formula & symmetry & system & theory & result & measured \\
\hline
W$_{2}$Y$_{2}$O$_{9}$ & P-1 & - & PBEsol & cell parameter a 6.623 angstrom; unit cell dimension b 6.969 angstrom; c-axis length 7.293 angstrom; calculated density 7.258 g/cm³; mean distance to the closest neighbouring atom 1.915 angstrom & - \\
SnPb$_{3}$MgS$_{5}$ & R3m & -1.2% uniaxial strain along [0001] & r2SCAN & cell parameter a 4.097 angstrom; c-axis length 50.20 angstrom; calculated density 6.315 g/cm³; mean distance to the closest neighbouring atom 2.864 angstrom; shortest Pb–neighbor distance in the first coordination shell 2.948 angstrom; distance from lead to the furthest atom in its first coordination sphere 2.986 angstrom & - \\
Zn$_{2}$PBr & I-42d & - & r2SCAN & cell parameter a 5.708 angstrom; c-axis length 11.51 angstrom; calculated density 4.281 g/cm³; mean distance to the closest neighbouring atom 2.387 angstrom; shortest P–neighbor distance in the first coordination shell 2.274 angstrom; distance from phosphorus to the furthest atom in its first coordination sphere 2.274 angstrom & - \\
Al2BiSbTe4 & No. 10 & pressurized to 2 GPa & r2SCAN & cell parameter a 6.998 angstrom; unit cell dimension b 4.035 angstrom; c-axis length 8.020 angstrom; calculated density 6.859 g/cm³; mean distance to the closest neighbouring atom 2.928 angstrom; shortest Bi–neighbor distance in the first coordination shell 3.219 angstrom & - \\
Si$_{2}$CSn & Fmm2 & - & r2SCAN & cell parameter a 3.677 angstrom; unit cell dimension b 8.951 angstrom; c-axis length 9.069 angstrom; calculated density 4.159 g/cm³; mean distance to the closest neighbouring atom 1.994 angstrom; shortest Si–neighbor distance in the first coordination shell 1.918 angstrom & - \\
PtSrTeO$_{6}$ & P312 & -3% biaxial strain in the (0001) plane & r2SCAN & cell parameter a 5.075 angstrom; c-axis length 5.584 angstrom; calculated density 6.751 g/cm³; mean distance to the closest neighbouring atom 2.000 angstrom; shortest O–neighbor distance in the first coordination shell 1.929 angstrom; distance from oxygen to the furthest atom in its first coordination sphere 1.994 angstrom & - \\
SnAl$_{2}$MgO$_{6}$ & R3 & - & r2SCAN & cell parameter a 5.011 angstrom; c-axis length 13.39 angstrom; calculated density 5.010 g/cm³; mean distance to the closest neighbouring atom 1.902 angstrom; shortest Mg–neighbor distance in the first coordination shell 2.033 angstrom; distance from magnesium to the furthest atom in its first coordination sphere 2.141 angstrom & - \\
BaPt2As & I-42d & - & r2SCAN & cell parameter a 5.229 angstrom; c-axis length 16.17 angstrom; calculated density 9.049 g/cm³; mean distance to the closest neighbouring atom 2.679 angstrom; shortest As–neighbor distance in the first coordination shell 2.409 angstrom; distance from arsenic to the furthest atom in its first coordination sphere 2.409 angstrom & - \\
Cu2Sb-type manganese aluminum germanide & P4/nmm & at 20 GPa & r2SCAN & cell parameter a 3.683 angstrom; c-axis length 5.772 angstrom; calculated density 6.554 g/cm³; mean distance to the closest neighbouring atom 2.420 angstrom; shortest Al–neighbor distance in the first coordination shell 2.400 angstrom; distance from aluminum to the furthest atom in its first coordination sphere 2.607 angstrom & MnAlGe (tetragonal, P4/nmm) at ambient pressure: a = 3.91, c = 5.943 Å (X-ray diffraction), density = 5.65 g/cm³ \\
Hg2Zn3SSe4 & R3m & - & r2SCAN & cell parameter a 4.100 angstrom; c-axis length 50.75 angstrom; calculated density 6.373 g/cm³; mean distance to the closest neighbouring atom 2.474 angstrom; shortest S–neighbor distance in the first coordination shell 2.316 angstrom; distance from sulfur to the furthest atom in its first coordination sphere 2.551 angstrom & - \\
Ag$_{3}$ScAs$_{2}$O$_{8}$ & C2/m & - & r2SCAN & cell parameter a 9.065 angstrom; unit cell dimension b 5.735 angstrom; c-axis length 7.209 angstrom; calculated density 5.743 g/cm³; mean distance to the closest neighbouring atom 1.837 angstrom; interaxial angle β in the conventional cell 94.27 deg & - \\
ZnAlLa$_{2}$ & Cmmm & - & r2SCAN & cell parameter a 5.280 angstrom; unit cell dimension b 5.284 angstrom; c-axis length 7.768 angstrom; calculated density 5.673 g/cm³; mean distance to the closest neighbouring atom 3.269 angstrom; Zn–neighbour distance averaged over the 14 closest atoms 3.486 angstrom & - \\
Sc$_{2}$PN & P4/mmm & at 4.5 GPa & r2SCAN & cell parameter a 3.458 angstrom; c-axis length 4.937 angstrom; calculated density 3.795 g/cm³; mean distance to the closest neighbouring atom 2.445 angstrom; shortest N–neighbor distance in the first coordination shell 2.445 angstrom; distance from nitrogen to the furthest atom in its first coordination sphere 2.468 angstrom & - \\
InTi$_{2}$ & Cmcm & -2.25% biaxial strain in the (001) plane & r2SCAN & cell parameter a 3.063 angstrom; unit cell dimension b 14.22 angstrom; c-axis length 4.894 angstrom; calculated density 6.560 g/cm³; mean distance to the closest neighbouring atom 2.751 angstrom; shortest In–neighbor distance in the first coordination shell 2.820 angstrom & - \\
Al$_{2}$GaAs$_{2}$Sb & Imm2 & - & r2SCAN & cell parameter a 4.128 angstrom; unit cell dimension b 12.38 angstrom; c-axis length 5.827 angstrom; calculated density 4.408 g/cm³; mean distance to the closest neighbouring atom 2.488 angstrom; shortest Al–neighbor distance in the first coordination shell 2.462 angstrom & - \\
ZnMg$_{4}$S$_{3}$Se$_{2}$ & R3m & -1% biaxial strain in the (0001) plane & r2SCAN & cell parameter a 4.003 angstrom; c-axis length 49.94 angstrom; calculated density 2.995 g/cm³; mean distance to the closest neighbouring atom 2.434 angstrom; shortest S–neighbor distance in the first coordination shell 2.331 angstrom; distance from sulfur to the furthest atom in its first coordination sphere 2.452 angstrom & - \\
ordered Ta$_{0.5}$Nb$_{0.5}$Mo$_{4}$ & Cmmm & -1% biaxial strain in the (001) plane & r2SCAN & cell parameter a 4.446 angstrom; unit cell dimension b 15.78 angstrom; c-axis length 4.533 angstrom; calculated density 10.88 g/cm³; mean distance to the closest neighbouring atom 2.705 angstrom; shortest Nb–neighbor distance in the first coordination shell 2.756 angstrom & - \\
ScIn2AlN4 & Cmmm & at 6 GPa & HSE06 & cell parameter a 6.274 angstrom; unit cell dimension b 8.860 angstrom; c-axis length 3.152 angstrom; calculated density 6.777 g/cm³; mean distance to the closest neighbouring atom 2.166 angstrom; shortest N–neighbor distance in the first coordination shell 2.088 angstrom & - \\
MoSiGe & P3$_{2}$12 & at 9 GPa & HSE06 & cell parameter a 4.608 angstrom; c-axis length 6.581 angstrom; calculated density 8.097 g/cm³; mean distance to the closest neighbouring atom 2.560 angstrom; shortest Si–neighbor distance in the first coordination shell 2.559 angstrom; distance from silicon to the furthest atom in its first coordination sphere 2.673 angstrom & - \\
WC-type niobium(III) nitride & - & -2% uniaxial strain along [11-20] & r2SCAN & cell parameter a 2.952 angstrom; c-axis length 2.883 angstrom; calculated density 8.269 g/cm³; mean distance to the closest neighbouring atom 2.217 angstrom; shortest Nb–neighbor distance in the first coordination shell 2.217 angstrom; distance from niobium to the furthest atom in its first coordination sphere 2.237 angstrom & unstrained NbN (WC type, P-6m2): a = 2.95, c = 2.772 Å (N-deficient, NbN0.80-NbN0.90); unstrained NbN (cubic, Fm-3m): density = 8.47 g/cm³ (298 K) \\
CNH$_{6}$F & R3m & +1.5% biaxial strain in the (0001) plane & HSE06+D3 & cell parameter a 4.433 angstrom; calculated density 1.141 g/cm³; mean distance to the closest neighbouring atom 1.128 angstrom; shortest F–neighbor distance in the first coordination shell 1.613 angstrom; distance from fluorine to the furthest atom in its first coordination sphere 1.613 angstrom; strain perpendicular to the (0001) plane -1.847 % & - \\
ZrSr$_{6}$O$_{8}$ & Fm-3m & +3% uniaxial strain along [111] & r2SCAN & cell parameter a 10.20 angstrom; calculated density 4.663 g/cm³; mean distance to the closest neighbouring atom 2.360 angstrom; shortest Sr–neighbor distance in the first coordination shell 2.540 angstrom; distance from strontium to the furthest atom in its first coordination sphere 2.601 angstrom; avg. transverse strain ε$_{T}$ -0.679 % & - \\
Fe$_{2}$Y$_{2}$CSi$_{2}$ & C2/m & at 4.5 GPa & r2SCAN & cell parameter a 10.43 angstrom; unit cell dimension b 3.883 angstrom; c-axis length 6.660 angstrom; calculated density 5.725 g/cm³; mean distance to the closest neighbouring atom 2.125 angstrom; shortest Y–neighbor distance in the first coordination shell 2.540 angstrom & - \\
InGa3P3Sb & Pm & - & r2SCAN & cell parameter a 7.031 angstrom; unit cell dimension b 4.059 angstrom; c-axis length 7.049 angstrom; calculated density 4.721 g/cm³; mean distance to the closest neighbouring atom 2.424 angstrom; interaxial angle β in the conventional cell 109.7 deg & - \\
SnAlTi$_{4}$ & C2/m & - & r2SCAN & cell parameter a 9.907 angstrom; unit cell dimension b 3.103 angstrom; c-axis length 7.327 angstrom; calculated density 5.350 g/cm³; mean distance to the closest neighbouring atom 2.823 angstrom; interaxial angle β in the conventional cell 111.7 deg & - \\
In2GeTe & I-42d & -1.6% biaxial strain in the (001) plane & r2SCAN & cell parameter a 6.292 angstrom; c-axis length 13.03 angstrom; calculated density 5.535 g/cm³; mean distance to the closest neighbouring atom 2.687 angstrom; shortest In–neighbor distance in the first coordination shell 2.607 angstrom; distance from indium to the furthest atom in its first coordination sphere 2.927 angstrom & - \\
SnSi3 & R3m & - & PBEsol & cell parameter a 4.034 angstrom; c-axis length 39.73 angstrom; calculated density 3.613 g/cm³; mean distance to the closest neighbouring atom 2.426 angstrom; Si–neighbour distance averaged over the 4 closest atoms 2.455 angstrom & - \\
AgNi$_{3}$Co$_{2}$ & P4/mmm & -0.75% biaxial strain in the (001) plane & r2SCAN & cell parameter a 2.552 angstrom; c-axis length 10.77 angstrom; calculated density 9.508 g/cm³; mean distance to the closest neighbouring atom 2.449 angstrom; shortest Ni–neighbor distance in the first coordination shell 2.414 angstrom; distance from nickel to the furthest atom in its first coordination sphere 2.751 angstrom & - \\
Hf$_{2}$SiGeO$_{8}$ & I-4m2 & - & HSE06 & cell parameter a 6.640 angstrom; c-axis length 6.100 angstrom; calculated density 7.232 g/cm³; mean distance to the closest neighbouring atom 1.754 angstrom & - \\
SnGe$_{4}$Si & Imm2 & at 1.5 GPa & HSE06 & cell parameter a 4.061 angstrom; unit cell dimension b 4.072 angstrom; c-axis length 17.26 angstrom; calculated density 5.087 g/cm³; mean distance to the closest neighbouring atom 2.464 angstrom; shortest Sn–neighbor distance in the first coordination shell 2.552 angstrom & - \\
orthorhombic NiGe & Pnma & -2% biaxial strain in the (001) plane & r2SCAN & cell parameter a 5.180 angstrom; unit cell dimension b 3.394 angstrom; c-axis length 5.954 angstrom; calculated density 8.332 g/cm³; mean distance to the closest neighbouring atom 2.317 angstrom; shortest Ni–neighbor distance in the first coordination shell 2.317 angstrom & NiGe (Pnma): a = 5.4, b = 3.45, c = 5.85 Å (powder, X-ray diffraction, on the paper's own axes) \\
CoNiZr$_{4}$ & I422 & - & r2SCAN & cell parameter a 6.384 angstrom; c-axis length 5.366 angstrom; calculated density 7.326 g/cm³; mean distance to the closest neighbouring atom 2.714 angstrom & - \\